First-principles data

[HSE06@PBE] SrSi6N8 in Imm2: calculated band gap E_g = 4.49 eV; vs expt.: band gap = 3.6 eV (powder, diffuse reflectance edge)
[PBE0] trigonal AgSbSeTe in P3m1 (remark: doubtful: the step to a band edge, which was taken from another method's bands, may not hold here): calculated band gap E_g = 1.07 eV
[HSE] Pb2ZrGeO6 in Amm2, -1.2% biaxial strain in the (100) plane: calculated band gap E_g = 3.59 eV
[GGA-PBE] Sc2Li2Sn in P4/mbm: calculated band gap E_g = 0.00 eV
[GGA-PBEsol] CoPdSi2 in P21, +1.5% uniaxial strain along [010]: calculated band gap E_g = 0.00 eV
[r²SCAN] hexagonal B4Rh5 in P6_3/mmc: calculated band gap E_g = 0.00 eV
[vdW-DF] tetragonal NiRu2 in P4/nmm: calculated band gap E_g = 0.00 eV
[HSE06@PBE] monoclinic Ge4O16Si2SnZr in Cm, -2.4% uniaxial deformation along [001]: calculated band gap E_g = 4.14 eV
[DFT-LDA] orthorhombic Co2RuSi3V3 in Imm2, +2.4% equibiaxial strain in (001): calculated band gap E_g = 0.00 eV
[rev-vdW-DF2] VS2 in P63mc, on the lattice of SnS2: calculated band gap E_g = 0.00 eV
[PBEsol+U] tetragonal La2O6W in I-42m: calculated band gap E_g = 4.05 eV
[LAK] alpha-iron sesquioxide in R-3c, spin-unpolarized: calculated band gap E_g = 0.00 eV; vs expt.: Fe2O3 (hematite (corundum type), R-3c): band gap = 2.0 eV (literature experiment)
[r2SCAN+D3(BJ)] InTe in C2/m, +0.75% biaxial strain in the (001) plane: calculated band gap E_g = 0.34 eV; vs expt.: unstrained InTe (tetragonal TlSe-type, I4/mcm): band gap = 0.4 eV (77 K, scanning tunnelling spectroscopy)
[PBE0@PBE] HInO2 in Pmn21, -1.2% biaxial strain in the (001) plane: calculated band gap E_g = 4.10 eV; vs expt.: HInO2 (Pmn21): optical gap = 3.7 eV (at an unstated temperature, by diffuse reflectance, on a powder)
[HSE06@PBE] InGaAl2O6 in Cm, -2% uniaxial strain along [100]: calculated band gap E_g = 4.39 eV
[RPBE] tetragonal FeRuV2 in P4/mmm, +0.8% equibiaxial strain in (100): calculated band gap E_g = 0.00 eV
[AM05] rhombohedral Ga13Ge2 in R-3m: calculated band gap E_g = 0.00 eV
[SCAN] AlBP2 in P3m1, -2% biaxial strain in the (0001) plane: calculated band gap E_g = 0.60 eV
[HSE06@PBE] rhombohedral Al2O3 (aluminium oxide) in R-3: calculated band gap E_g = 7.70 eV; vs expt.: Al2O3 (sapphire, R-3c): band gap = 9.0 eV (300 K)
[HSE03] ScAuGe in F-43m: calculated band gap E_g = 0.36 eV
[HSE06@PBE] In2PAs in P-4m2: calculated band gap E_g = 0.96 eV
[r²SCAN] hexagonal CrN2Nb in P-6m2 (remark: not the ground state): calculated band gap E_g = 0.00 eV
[GGA-PBEsol] GaInSe2, ultrathin sheet: calculated band gap E_g = 1.63 eV
[GGA-PBEsol] orthorhombic Al2Ba3Si2 in Immm, +1% equibiaxial strain in (010): calculated band gap E_g = 0.00 eV